Simulation summary

With DFT (r2SCAN), we obtain for BVC₂ (P3m1, no. 156) a volume of 9 Å3/atom.

With PBE+U, we obtain for LiGdPt6O8 (Pm-3) a volume of 12 Å3/atom.

Calculations on NaLaZr₂O₆ (Imm2, no. 44) with DFT (r2SCAN) yield a volume of 14 Å3/atom.

Calculations on 33R-SiC (+1.6% uniaxial strain along [0001]) with DFT (r2SCAN) yield a volume of 10 Å3/atom. In the lab, unstrained SiC (P3m1) shows a volume of 10.34 Å³/atom (diffraction).

Calculations on NbW₂ (Fmmm, no. 69) with DFT (PBE) yield a volume of 17 Å3/atom.

Calculations on Pb₂ZrTiO₆ (P4mm, no. 99) (-3% uniaxial strain along [001]) with CHGNet 0.3.0+D3(BJ) (machine-learned potential) yield a volume of 14 Å3/atom.

With SevenNet-0 (machine-learned potential), we obtain for Sr₂HfZrO₆ (P4/mmm, no. 123) a volume of 14 Å3/atom.

Calculations on ordered In₀.₇₅Ga₀.₂₅N (R3m, no. 160) with DFT (PBEsol) yield a volume of 14 Å3/atom.

With revPBE, we obtain for PdNiGeSi (Pmn2₁, no. 31) (+0.5% biaxial strain in the (100) plane) a volume of 15 Å3/atom.

Calculations on RhPtPb₄ (I422, no. 97) with PET-OMAD-S (machine-learned potential) yield a volume of 22 Å3/atom.

With PBE+U, we obtain for PbMn3SnO9 (Cc) a volume of 14 Å3/atom.

With DFT (PBEsol), we obtain for InGa₃Al₂P₆ (P-4m2, no. 115) (-3% biaxial strain in the (110) plane) a volume of 20 Å3/atom.

Calculations on CrPt₂CoO₄ (C2/m, no. 12) (-1.5% biaxial strain in the (001) plane) with DFT (PBEsol) yield a volume of 10 Å3/atom.

With DFT (PBE), we obtain for ordered Sc₀.₅Ga₀.₅N (P3m1, no. 156) (+2% biaxial strain in the (11-20) plane) a volume of 14 Å3/atom.

Calculations on CoTi (Pm-3m) with DFT (PBEsol) yield a volume of 13 Å3/atom.

With DFT (PBE), we obtain for Co₃NiSi₈ (R-3m, no. 166) (-1% uniaxial strain along [1-100]) a volume of 13 Å3/atom.

With MACE-MPA-0 (machine-learned potential), we obtain for A15 Nb3Pt (Pm-3n) a volume of 18 Å3/atom. As measured, Nb3Pt (Pm-3n) has a volume of 17.16 Å³/atom (diffraction).

With PBE+D3, we obtain for antiperovskite Ca3PbO (Pm-3m) (remark: doubtful) a volume of 23 Å3/atom. In the lab, it shows a volume of 22.77 Å³/atom (diffraction).

Calculations on Cd₆SeTe₅ (P3m1, no. 156) with DFT (PBEsol) yield a volume of 33 Å3/atom.

With DFT (PBEsol), we obtain for Ge₂SiC (Pmm2, no. 25) (at 9 GPa) a volume of 15 Å3/atom.

With MACE-MPA-0 (machine-learned potential), we obtain for spinel CuRh₄FeS₈ a volume of 17 Å3/atom.

Calculations on ordered Ga₀.₅In₀.₅N (R-3m, no. 166) with DFT (PBEsol) yield a volume of 11 Å3/atom.

With PBE+U, we obtain for SrMnPbO₄ (P2₁2₁2₁, no. 19) a volume of 16 Å3/atom.

With DFT (LDA), we obtain for WZ AlAs a volume of 22 Å3/atom. As measured, AlAs (F-43m) has a volume of 22.67 Å³/atom (diffraction).